DFT results

Q: What does EV93 give for Hf at the Sn position in 4H-tin disulfide (25% Hf-doped)?
A: The computed largest energy gap near the Fermi level is 1.585 eV and the computed E_gap (HOMO-LUMO) is 1.585 eV.
Measurements on undoped SnS2 (4-layer polytype, P63mc) find a band gap of 2.22 eV (optical absorption).

Q: What does B3LYP give for P substituting for Mg (site 1 of 2) in beta-MgMoO4 (space group C2/m) (12.5% P)?
A: The computed largest energy gap near the Fermi level is 2.188 eV, the computed E_gap (HOMO-LUMO) is 2.188 eV and the cell spin magnetic moment is 1 μ_B.
Experimentally, MgMoO4 (C2/m) has an optical gap of 4.97 eV (the energy at which the edge's Urbach tails converge, from 100 to 500 K, by optical absorption, on a single crystal).